Computed values

At the MS-B86bl level, IrPt (Pm-3m, no. 221) shows an atomic volume of 14.8 Å3/atom.
At the r2SCAN meta-GGA level, Ga2As2Se3Te3 (P2/m) (-0.5% uniaxial strain along [010]) shows an atomic volume of 26.0 Å3/atom.
According to GGA-PBEsol, Ru7Mo3 (P-6m2, no. 187) has an atomic volume of 13.9 Å3/atom.
At the PET-OMat-S (machine-learned potential) level, Co4N (Pm-3m) (at 12 GPa) shows an atomic volume of 9.8 Å3/atom.
According to r2SCAN meta-GGA, Pt2Pd3 (I4/mmm, no. 139) has an atomic volume of 15.0 Å3/atom.
According to PET-OMat-S (machine-learned potential), ZrNbPd12Sb2 (I4/mmm, no. 139) (+1.6% [100] uniaxial strain) has an atomic volume of 16.4 Å3/atom.
According to rev-vdW-DF2, HgO (P3221) (+1.5% biaxial strain in the (10-10) plane) has an atomic volume of 16.9 Å3/atom. Experiment gives unstrained HgO (Imm2) a volume of 16.13 Å³/atom (diffraction).
According to r2SCAN meta-GGA, NaGeBiTe3 (P3m1, no. 156) has an atomic volume of 31.0 Å3/atom.
At the r2SCAN meta-GGA level, BeP2 (P2_1/c, no. 14) (biaxial ε_∥ = +1%, (010) plane) shows an atomic volume of 16.5 Å3/atom.
According to r²SCAN+rVV10, Sc4Se4TeS (C2/m, no. 12) has an atomic volume of 24.8 Å3/atom.
According to r²SCAN+D3(BJ), CSe2 (P4_2/mnm, no. 136) has an atomic volume of 30.7 Å3/atom.
At the GGA-PBEsol level, MgIrRuCoC (Pmmm, no. 47) shows an atomic volume of 12.1 Å3/atom.
At the PET-OMat-S (machine-learned potential) level, LaAuZnAs2 (P3m1, no. 156) shows an atomic volume of 23.2 Å3/atom.
According to EAM (force field), Pt2FeCo (Imm2) (remark: doubtful: it relaxed to a cell whose proportions differ from the given one's by over 8%) has an atomic volume of 12.3 Å3/atom.
According to SevenNet-0 (machine-learned potential), Sn5Ge4Si (Cm) has an atomic volume of 29.5 Å3/atom.
According to PET-OMat-S (machine-learned potential), Nb4Ru2Mo3 (P-3m1, no. 164) has an atomic volume of 16.4 Å3/atom.
At the GGA-PBEsol level, NbMoCr3C2 (Cm, no. 8) (-1% [001] uniaxial strain) shows an atomic volume of 10.5 Å3/atom.
According to MACE-MPA-0 (machine-learned potential), PtAg3Cu4 (Pmm2, no. 25) has an atomic volume of 14.8 Å3/atom.
According to GFN1-xTB (tight binding), InAl5As4P2 (P3m1, no. 156) (pressure: 2 GPa) has an atomic volume of 21.6 Å3/atom.
At the optPBE-vdW level, ScNi2 (Fd-3m) shows an atomic volume of 13.8 Å3/atom. Experimentally, it has a volume of 13.84 Å³/atom (diffraction).
At the r²SCAN+D3(BJ)-ATM level, C2F3N (P2_1/c, no. 14) (pressure: 1.5 GPa) shows an atomic volume of 12.7 Å3/atom.
At the PET-OMat-S (machine-learned potential) level, HfTi2MoC2N2 (C2) (Imm2 order) shows an atomic volume of 10.6 Å3/atom.
At the r²SCAN+rVV10 level, C22Br14 (C2/m) shows an atomic volume of 19.7 Å3/atom.
At the BEEF-vdW level, Li2SnS2Se (Cmc2_1, no. 36) shows an atomic volume of 23.9 Å3/atom.